| Formula | Space group | System | Theory | Remark | Result | experiment |
|---|---|---|---|---|---|---|
| ZrTaC$_2$ | R$\bar{3}$m | (1,1) superlattice | PET-OMAD-S (machine-learned potential) | - | incompressibility 257 GPa | - |
| Zr$_2$ZnN | Cmcm | - | DFT-HSE06 | - | theoretical band gap 0.0 eV | - |
| TaNbCo | P4/mbm | (1,1) superlattice | optPBE-vdW | doubtful: it includes the strain energy of another functional's geometry | ΔH$_f$ -0.2 eV per atom | - |
| MnFeNi$_4$GaSi | P4/mmm | (1,1) superlattice | mBEEF | - | density of states N(E) averaged over approximately E$_F$ ± 0.4 eV 0.543 states/eV per atom; spin polarisation near the Fermi level -37.35 %; highest spin magnetic moment among all atomic sites 3.712 μB | - |
| ordered V$_3$Al$_{0.5}$Ga$_{0.5}$ | Pm$\bar{3}$ | (1,1) superlattice | DFT-PBEsol | - | mean atomic volume 13 A^3/atom | - |
| rhenium ditelluride | P6$_3$/mmc | - | r²SCAN+rVV10 | - | density of states N(E) averaged over approximately E$_F$ ± 0.4 eV 0.677 states/eV per atom | - |
| TlRbLi$_2$TeSe | P4mm | (1,1) superlattice | DFT-PBEsol | - | mean atomic volume 27 A^3/atom | - |
| Ti2TaMoCu2 | #11 | superlattice with a 2 + 2 repeat | SevenNet-l3i5 (machine-learned potential) | - | ΔH$_f$ -0.2 eV per atom | - |
| VFe | Pm$\bar{3}$m | - | PET-OMat-S (machine-learned potential) | - | mean atomic volume 12 A^3/atom | volume 12.32 Å³/atom (diffraction) |
| Mg2ZnAs2 | P3m1 | - | DFT-r2SCAN | - | ΔH$_f$ -0.6 eV per atom | - |
| silicon monophosphide | - | 2D sheet, parallel bilayer, P-on-P stacking | HSEsol | - | theoretical band gap 1.8 eV | - |
| LaCo | P6$_3$/mmc | - | AM05 | doubtful: it includes the strain energy of another functional's geometry | ΔH$_f$ 0.0 eV per atom | - |